First-principles data

| Formula | Space group | Case | Theory | Remark | Volume [Å³/atom] | experiment |
|---|---|---|---|---|---|---|
| YZnPb | No. 194 | under biaxial strain of -2.25% in the (11-20) plane | r2SCAN+rVV10+SOC | - | 22.9 | - |
| Hf2Nb2C3 | No. 12 | - | r²SCAN | - | 13.4 | - |
| In2AlP3 | No. 12 | under biaxial strain of +1.5% in the (001) plane | WC | - | 19.7 | - |
| NaZn4As3 | R-3m | - | PET-OMAD-S (machine-learned potential) | - | 19.9 | volume 20.61 Å³/atom (200 K, diffraction) |
| Ta4Re3 | I4/mmm | - | r²SCAN | - | 16.5 | - |
| C4H12F4O2Se2Sn2 | No. 2 | pressurized to 4 GPa | rVV10 | - | 10.1 | - |
| zinc-blende SrO | F-43m | - | GGA-PBEsol | - | 21.4 | SrO (Fm-3m): volume 17.01 Å³/atom (diffraction) |
| Mn3CoNi12 | P4/mmm | - | GGA-PBEsol | - | 10.7 | - |
| YWAs3 | No. 11 | - | r²SCAN | - | 30.1 | - |
| AgCdGaTe3 | No. 9 | - | PET-OMAD-S+D3(BJ) (machine-learned potential) | - | 30.3 | - |
| Ti2MoGa2 | P4/mbm | - | GGA-PBEsol | - | 15.4 | - |
| Pb2CdS2Se | No. 44 | - | GGA-PBEsol | - | 24.6 | - |
| CsBaP | P4/nmm | - | mBEEF | - | 43.6 | - |
| Co4Pd5PtNi2 | P1 | P1 order with 35% unlike pairs | GGA-PBEsol | - | 12.8 | - |
| Lu6Se5 | No. 12 | under biaxial strain of -1.6% in the (001) plane | PET-OMat-S (machine-learned potential) | - | 23.3 | - |
| Ti2InN MAX phase | - | -1.6% [1-100] uniaxial strain | GGA-PBEsol | - | 13.9 | - |
| Ca2GeO4 | I4/mmm | at 16 GPa | HSE | - | 10.7 | Ca2GeO4 (Pnma) at ambient pressure: volume 14.46 Å³/atom (295 K, diffraction) |
| CuSnCl3 | No. 6 | - | SevenNet-l3i5 (machine-learned potential) | doubtful | 29.7 | - |
| ZnSiN2 (zinc silicon nitride) | No. 166 | - | WC | - | 12.3 | - |
| RhNiCu5 | Cm | - | PET-OMat-S (machine-learned potential) | - | 12.0 | - |
| Ga6TeSe2S3 | No. 156 | +1% [1-100] uniaxial strain | rev-vdW-DF2 | - | 24.3 | - |
| InGaAl2O6 | No. 8 | - | SevenNet-0 (machine-learned potential) | doubtful: it relaxed to a cell whose proportions differ from the given one's by over 8% | 11.0 | - |
| Ni2In-type strontium difluoride | - | pressurized to 6 GPa | PET-OMat-S (machine-learned potential) | - | 13.5 | SrF2 (Fm-3m) at ambient pressure: volume 16.26 Å³/atom (diffraction) |
| MAX-phase Ta2GaC | - | - | r²SCAN | - | 14.2 | - |
| ZnCuSn2O6 | No. 146 | - | MACE-MPA-0 (machine-learned potential) | - | 11.8 | - |
| Zn2InAl3O8 | No. 8 | - | GGA-PBEsol | - | 10.5 | - |
| TaMnPd6 | No. 123 | pressurized to 10 GPa | r²SCAN | - | 14.4 | - |
| Nb4MoIr3 | No. 139 | - | r²SCAN | - | 16.3 | - |
| LuMg2La | No. 225 | - | GGA-PBEsol | - | 27.3 | - |
| Ga2AsBi | No. 122 | pressurized to 3 GPa | r²SCAN | - | 25.7 | - |
| MgPb2ZnTe4 | No. 25 | - | HSE | - | 38.9 | - |
| Au4Al4TeSe7 | Pm | - | GGA-PBEsol | - | 25.8 | - |